| Formula | Space group | Case | measured | Method | Remark | Result |
|---|---|---|---|---|---|---|
| ordered GaSe0.5S0.5 | - | two-dimensional crystal, strained +1.5% along both in-plane axes | - | PBE+D3(BJ) | - | E_strained − E_unstrained 3.971 meV atom⁻¹; mean in-plane stress (σxx + σyy)/2 (negative in compression) 1.390 N/m |
| ZrGeO4 | P2/c | - | - | r2SCAN+D3(BJ)-ATM | doubtful | hole effective mass (harmonic mean over directions) 2.383 mₑ |
| Zn2Cd2SeTe3 | C2 | - | - | GGA-PBEsol | without LO-TO splitting | highest-frequency Γ mode without LO–TO splitting 201 1/cm |
| Fe-Pd-Pt compound FePd2Pt | Pmmm | - | - | GGA-PBEsol | - | maximum first-shell Pt–neighbour separation r_max 2.733 Å |
| half-Heusler TaFeSb | F-43m | - | - | GGA-PBE | - | average volume per atom 17.6 Å³/atom |
| Sn3SiGe4 | P-43m | - | - | GFN1-xTB (tight binding) | - | average volume per atom 26.7 Å³/atom |
| manganese dioxide (MnO2) | P42nm | +1% strain along the [110] axis, no transverse cell relaxation | unstrained MnO2 (P42/mnm): band gap = 0.26 eV (powder) | r²SCAN | - | calculated electronic band gap 1.10 eV |
| Mg1 Sb2 Si1 | R-3m | - | - | PET-OMAD-S (machine-learned potential) | - | average volume per atom 23.5 Å³/atom |